DFT results

AgCu₃Br₄ (space group P-43m); PET-MAD-S 1.6+D3(BJ) (machine-learned potential); bulk elastic modulus 49 GPa
orthorhombic Cu₂GeSe₃; GGA-PBEsol; density of states within about 0.2 eV of the Fermi energy 0.156 states/eV per atom
HfGeSi₄N₈ (space group I-4); GGA-PBEsol; mean atomic volume 10.7 Å³ per atom
VNb₃Se₈ (space group P3m1), neutral antisite vanadium on the Nb sublattice (site 3 of 3), simulation box of 36 atoms; GGA-PBEsol; density of states within about 0.4 eV of the Fermi energy 0.730 states/eV per atom; total magnetic moment per cell 0.000 μB; maximum site-projected spin moment 0.000 μB
ZnMgTeSe (space group R3m); GGA-PBEsol (remark: doubtful: the cell and its end members may not have kept one structure); mixing energy relative to MgZnSe₂ and MgZnTe₂ in the R3m structure 74.90 meV per atom
Al₄TaTi (space group Amm2), neutral missing Ti atom, pure-element reservoirs, 36-atom supercell; GGA-PBEsol; defect formation energy 2.05 eV
BaSi (space group Cmcm); GGA-PBEsol; mean atomic volume 30.0 Å³ per atom [lab value: volume 30.97 Å³/atom (diffraction)]
Cd12S10TeSe (space group P1); DFT-LDA (remark: doubtful: it includes the strain energy of another functional's geometry); E_form -0.61 eV/atom
Ga2Al6SiN7 (space group Pm), far pair; PBE+D3(BJ) (remark: doubtful: it includes the strain energy of another functional's geometry); pair interaction energy (negative = attractive) -0.988 eV
Ge₂SnSiO₈ (space group P1); DFT-LDA (remark: doubtful); harmonic average of the effective mass of holes over crystal directions 3.687 m_0
CuAgS (space group Cmcm); GGA-PBEsol; lattice constant a 3.916 Å; b-axis lattice constant 6.752 Å; c-axis lattice parameter 8.055 Å; mass density 6.345 g/cm³; mean NN distance 2.304 Å; shortest interatomic distance d_min 2.250 Å [lab value: a = 4.06, b = 6.66, c = 7.99 Å (diffraction, on the paper's own axes), density 6.26 g/cm³ (stromeyerite)]
Bi4Te3Se3 (space group R-3m); DFT-LDA; mean atomic volume 30.3 Å³ per atom
ZnHgCd₂S₄ (space group P3m1), neutral missing S atom (next to 1 Cd and 3 Hg), simulation box of 32 atoms; HSE06@PBE; calculated widest gap in the density of states around EF 1.684 eV; calculated HOMO-LUMO gap 1.684 eV
ordered Si₀.₅Sn₀.₅ (space group P3m1), neutral Sn self-interstitial, Si-rich limit, 36-atom supercell; MACE-MPA-0 (machine-learned potential); defect formation energy 1.67 eV
ScGa3Al2N6 (space group Cm), neutral N vacancy (site 1 of 6), 36-atom cell; GGA-PBE (remark: doubtful: the moment doesn't fit the electron count, so bands are partly filled on this k-mesh); total magnetic moment per cell 0.543 μB; maximum site-projected spin moment 0.065 μB
SiC (space group P63/mmc), (10-10) surface, 7.4 Å film; GGA-PBE (remark: doubtful: it includes the strain energy of another functional's geometry); γ_surf 2.92 J/m2 [lab value: SiC (phase not stated): mean surface energy 2.8 J/m² (ceramic)]